{"formula": "CsCaI3", "sg": "Cmcm, no. 63", "case": "Se-on-I substitution (5-fold site), 1 in every 18 substituted", "xc": "HSE", "theoretical maximum bandgap in the neighbourhood of the Fermi energy [eV]": 2.744, "theoretical occupied-unoccupied gap [eV]": 1.793, "M_tot per cell [μ_B]": 1, "highest spin magnetic moment among all atomic sites [μ_B]": 0.729}
{"formula": "BeCu2I4", "sg": "I-42m, no. 121", "case": "neutral Be vacancy, cell size N_atoms = 35", "xc": "r²SCAN", "remark": "doubtful: the moment doesn't fit the electron count, so bands are partly filled on this k-mesh", "theoretical maximum bandgap in the neighbourhood of the Fermi energy [eV]": 2.761, "theoretical occupied-unoccupied gap [eV]": 0.000}
{"formula": "Pb3SnSeTe3", "sg": "R3m, no. 160", "case": "As-on-Te substitution (site 1 of 3), 1 in every 12 substituted", "xc": "r²SCAN", "remark": "doubtful: the cells may differ in a second way, such as a distortion that only some of them made, so their differences needn't come from the stated change", "theoretical maximum bandgap in the neighbourhood of the Fermi energy [eV]": 0.596}
{"formula": "CuInGa4Se8", "sg": "P-42m, no. 111", "case": "Cl-on-Se substitution (next to 1 Cu and 2 Ga), 1 in every 16 substituted", "xc": "r²SCAN", "theoretical maximum bandgap in the neighbourhood of the Fermi energy [eV]": 0.519, "theoretical occupied-unoccupied gap [eV]": 0.000}
{"formula": "Ga2AlN2P", "sg": "Imm2, no. 44", "case": "neutral Al-on-P antisite defect, cell size N_atoms = 30", "xc": "LDA", "theoretical maximum bandgap in the neighbourhood of the Fermi energy [eV]": 0.626, "theoretical occupied-unoccupied gap [eV]": 0.626}
{"formula": "SrAl2Te4", "sg": "Cccm, no. 66", "case": "Se-on-Te substitution (site 2 of 2), 1 in every 24 substituted", "xc": "HSE06+SOC", "theoretical maximum bandgap in the neighbourhood of the Fermi energy [eV]": 2.063, "theoretical occupied-unoccupied gap [eV]": 2.063}
{"formula": "Zn6S2SeTe3", "sg": "Cm", "xc": "r²SCAN+D4", "theoretical maximum bandgap in the neighbourhood of the Fermi energy [eV]": 1.198, "theoretical occupied-unoccupied gap [eV]": 1.198}
{"formula": "ZnReF6", "sg": "R-3, no. 148", "xc": "TM", "theoretical maximum bandgap in the neighbourhood of the Fermi energy [eV]": 2.667, "theoretical occupied-unoccupied gap [eV]": 1.703}
{"formula": "Sr3Al2Hf3O12", "sg": "R3, no. 146", "case": "neutral O self-interstitial, cell size N_atoms = 40", "xc": "DD-RSH-CAM", "remark": "doubtful: the cells may differ in a second way, such as a distortion that only some of them made, so their differences needn't come from the stated change", "theoretical maximum bandgap in the neighbourhood of the Fermi energy [eV]": 7.106, "theoretical occupied-unoccupied gap [eV]": 7.106}
{"formula": "BeAg2GeO4", "sg": "I-4, no. 82", "case": "Mg-on-Ag substitution (site 2 of 2), 1 in every 8 substituted", "xc": "HSE", "theoretical maximum bandgap in the neighbourhood of the Fermi energy [eV]": 1.814, "theoretical occupied-unoccupied gap [eV]": 0.000}
{"formula": "BeGaAlSe4", "sg": "I-4, no. 82", "xc": "HISS", "theoretical maximum bandgap in the neighbourhood of the Fermi energy [eV]": 3.247, "theoretical occupied-unoccupied gap [eV]": 3.247}
{"formula": "Cd7HgSe7Te", "sg": "Cm", "case": "neutral H interstitial, 32-atom cell", "xc": "HSE", "theoretical maximum bandgap in the neighbourhood of the Fermi energy [eV]": 0.823, "theoretical occupied-unoccupied gap [eV]": 0.000}
{"formula": "BaSr3Sb2O", "sg": "I4mm, no. 107", "xc": "HSE", "theoretical maximum bandgap in the neighbourhood of the Fermi energy [eV]": 1.409, "theoretical occupied-unoccupied gap [eV]": 1.409}
{"formula": "Ti3Pt2NiGe3", "sg": "P3m1, no. 156", "case": "neutral Ge vacancy (next to 4 Pt), cell size N_atoms = 36", "xc": "r²SCAN+rVV10+SOC", "theoretical maximum bandgap in the neighbourhood of the Fermi energy [eV]": 0.243, "theoretical occupied-unoccupied gap [eV]": 0.000}
{"formula": "H2CuSeO5", "sg": "P-1", "xc": "HSE", "remark": "doubtful", "theoretical maximum bandgap in the neighbourhood of the Fermi energy [eV]": 3.918}
{"formula": "Cu2TeBr6", "sg": "R-3, no. 148", "xc": "HSE06+D3(BJ)", "theoretical maximum bandgap in the neighbourhood of the Fermi energy [eV]": 2.243, "theoretical occupied-unoccupied gap [eV]": 2.243}
{"formula": "Cs4AsI", "sg": "R-3m, no. 166", "case": "neutral As vacancy, cell size N_atoms = 24", "xc": "HSE", "theoretical maximum bandgap in the neighbourhood of the Fermi energy [eV]": 0.433, "theoretical occupied-unoccupied gap [eV]": 0.000}
{"formula": "hexagonal YGaO3", "sg": "P63cm, no. 185", "case": "Al-on-Ga substitution, 1 in every 6 substituted", "xc": "DD-RSH-CAM", "theoretical maximum bandgap in the neighbourhood of the Fermi energy [eV]": 6.315, "theoretical occupied-unoccupied gap [eV]": 6.315}
{"formula": "ScGaO3", "sg": "R3, no. 146", "case": "Ti-on-Sc substitution (site 1 of 2), 1 in every 8 substituted", "xc": "HSE", "theoretical maximum bandgap in the neighbourhood of the Fermi energy [eV]": 3.342, "theoretical occupied-unoccupied gap [eV]": 2.521, "M_tot per cell [μ_B]": 1, "highest spin magnetic moment among all atomic sites [μ_B]": 0.704}
{"formula": "Pb4SSe2Te", "sg": "P-1, no. 2", "xc": "GGA-PBEsol", "theoretical maximum bandgap in the neighbourhood of the Fermi energy [eV]": 0.293, "theoretical occupied-unoccupied gap [eV]": 0.293}
{"formula": "Cu3AsS4", "sg": "Pmn21, no. 31", "case": "Ti-on-As substitution, 1 in every 4 substituted", "xc": "HSE", "remark": "doubtful", "theoretical maximum bandgap in the neighbourhood of the Fermi energy [eV]": 1.062, "measured": "undoped Cu3AsS4 (enargite, Pmn21): band gap 1.3 eV"}
{"formula": "KTlPb2Br6", "sg": "R3, no. 146", "case": "S-on-Br substitution (site 1 of 2), 1 in every 18 substituted", "xc": "HSE", "theoretical maximum bandgap in the neighbourhood of the Fermi energy [eV]": 2.058, "theoretical occupied-unoccupied gap [eV]": 0.897, "M_tot per cell [μ_B]": 1, "highest spin magnetic moment among all atomic sites [μ_B]": 0.413}
{"formula": "BiAlB2O6", "sg": "C2, no. 5", "case": "F-on-O substitution (site 2 of 3), 1 in every 24 substituted", "xc": "DD-r²SCANH", "theoretical maximum bandgap in the neighbourhood of the Fermi energy [eV]": 3.917, "theoretical occupied-unoccupied gap [eV]": 3.102, "M_tot per cell [μ_B]": 1, "highest spin magnetic moment among all atomic sites [μ_B]": 0.407}
{"formula": "cubic perovskite BaZrO3", "xc": "AM05+U", "theoretical maximum bandgap in the neighbourhood of the Fermi energy [eV]": 3.183, "theoretical occupied-unoccupied gap [eV]": 3.183, "measured": "optical gap 4.76 eV (assuming an indirect gap, at an unstated temperature, from a Tauc plot of transmission, on a single crystal)"}
{"formula": "Ag3AsS4", "sg": "I-42m, no. 121", "case": "Se-on-S substitution, 1 in every 32 substituted", "xc": "SCAN+rVV10", "theoretical maximum bandgap in the neighbourhood of the Fermi energy [eV]": 0.706, "theoretical occupied-unoccupied gap [eV]": 0.706}
{"formula": "Sc2InAlN4", "sg": "Cmmm", "xc": "DD-r²SCANH", "theoretical maximum bandgap in the neighbourhood of the Fermi energy [eV]": 2.155, "theoretical occupied-unoccupied gap [eV]": 2.155}
{"formula": "Sr3Sn2O7", "sg": "Cmcm, no. 63", "case": "Mn-on-Sn substitution, 1 in every 8 substituted", "xc": "LDA+U", "theoretical maximum bandgap in the neighbourhood of the Fermi energy [eV]": 1.839, "theoretical occupied-unoccupied gap [eV]": 1.839}
{"formula": "BiRhF6", "sg": "R-3, no. 148", "case": "Sb-on-Bi substitution, 1 in every 4 substituted", "xc": "r²SCAN", "theoretical maximum bandgap in the neighbourhood of the Fermi energy [eV]": 1.888, "theoretical occupied-unoccupied gap [eV]": 1.888}
{"formula": "In2Al2PAs3", "sg": "P-4m2, no. 115", "case": "S-on-P substitution, 1 in every 4 substituted", "xc": "PBEsol+D3(BJ)", "theoretical maximum bandgap in the neighbourhood of the Fermi energy [eV]": 0.740, "theoretical occupied-unoccupied gap [eV]": 0.000}
{"formula": "Ba3SrNb2O9", "sg": "P-3m1", "case": "As substituting for Nb, 1 in 4", "xc": "HSE", "theoretical maximum bandgap in the neighbourhood of the Fermi energy [eV]": 4.495, "theoretical occupied-unoccupied gap [eV]": 4.495}
{"formula": "β-MoSi2", "sg": "P6222", "case": "Cu substituting for Si, 1 in 18", "xc": "HSE", "theoretical maximum bandgap in the neighbourhood of the Fermi energy [eV]": 0.308, "theoretical occupied-unoccupied gap [eV]": 0.000}
{"formula": "SrSiO3", "sg": "Pm-3m", "case": "Bi substituting for Si, 1 in 8", "xc": "r²SCAN", "theoretical maximum bandgap in the neighbourhood of the Fermi energy [eV]": 3.497, "theoretical occupied-unoccupied gap [eV]": 0.000}